First-principles data

Mg3Zn4O7 (space group Imm2), neutral O vacancy (site 3 of 4), 28-atom cell / PBEsol+D3(BJ) / calculated widest gap near the Fermi level 1.451 eV / calculated gap between filled and empty levels 1.451 eV
PtN2O2 (space group R-3m), silver-on-platinum substitution, 1 in every 7 substituted / HSE06 hybrid DFT / calculated widest gap near the Fermi level 1.447 eV / calculated gap between filled and empty levels 0.000 eV / net spin moment of the cell 2.999 μB / largest spin moment on one atom 0.685 μB
γ-InSe / rev-vdW-DF2 / calculated widest gap near the Fermi level 0.274 eV / calculated gap between filled and empty levels 0.274 eV; vs lab value: band gap 1.26 eV (300 K, Photoluminescence)
SrZrP2O8 (space group P-1), selenium-on-oxygen substitution (site 7 of 8), 1 in every 32 substituted / HSE06 hybrid DFT / calculated widest gap near the Fermi level 4.463 eV / calculated gap between filled and empty levels 4.463 eV
ordered Cd0.6Zn0.4Se0.6Te0.4 (space group P1), bismuth-on-selenium substitution (next to 4 Cd), 1 in every 9 substituted / r2SCAN+D3(BJ) / calculated widest gap near the Fermi level 0.677 eV / calculated gap between filled and empty levels 0.000 eV
BaCu2O2 (space group I41/amd), rhenium-on-copper substitution, doped with 25% rhenium / optB88-vdW / calculated widest gap near the Fermi level 0.612 eV / calculated gap between filled and empty levels 0.612 eV
Pb2TiSnO6 (space group R3), Bi substituting for Pb (site 2 of 2), 1 in 8 / r2SCAN0 / calculated widest gap near the Fermi level 3.177 eV / calculated gap between filled and empty levels 0.513 eV / net spin moment of the cell 1 μB / largest spin moment on one atom 0.243 μB
wadsleyite (Mg2SiO4) (space group Imma), niobium-on-silicon substitution, 1 in every 4 substituted / HSE06 hybrid DFT / calculated widest gap near the Fermi level 3.584 eV / calculated gap between filled and empty levels 2.140 eV / net spin moment of the cell 1 μB; vs lab value: undoped Mg2SiO4 (forsterite, Pnma): band gap 8.8 eV
MgTa2O6 (space group P42/mnm), Sb substituting for Mg, 1 in 4 / HSE06 hybrid DFT / calculated widest gap near the Fermi level 2.193 eV / calculated gap between filled and empty levels 0.000 eV; vs lab value: undoped MgTa2O6 (P42/mnm): band gap 4.28 eV (absorption edge in optical transmission)
CsCaHF2 (space group P4/mmm), sodium-on-calcium substitution, 1 in every 6 substituted / r2SCAN meta-GGA / calculated widest gap near the Fermi level 4.975 eV / calculated gap between filled and empty levels 0.000 eV
CuCrO2 (space group C2/m) / M06-2X / calculated widest gap near the Fermi level 6.635 eV / calculated gap between filled and empty levels 6.635 eV / largest spin moment on one atom 2.921 μB; vs lab value: CuCrO2 (R-3m): ordered moment 2.8 μB (single crystal, for Cr, 5 K, neutron diffraction); CuCrO2 (R-3m): band gap 3.2 eV
SeO2 (space group Pmc21), lead-on-selenium substitution (site 2 of 2), doped with 25% lead / GW (G0W0@r2SCAN) / calculated widest gap near the Fermi level 1.824 eV / calculated gap between filled and empty levels 1.824 eV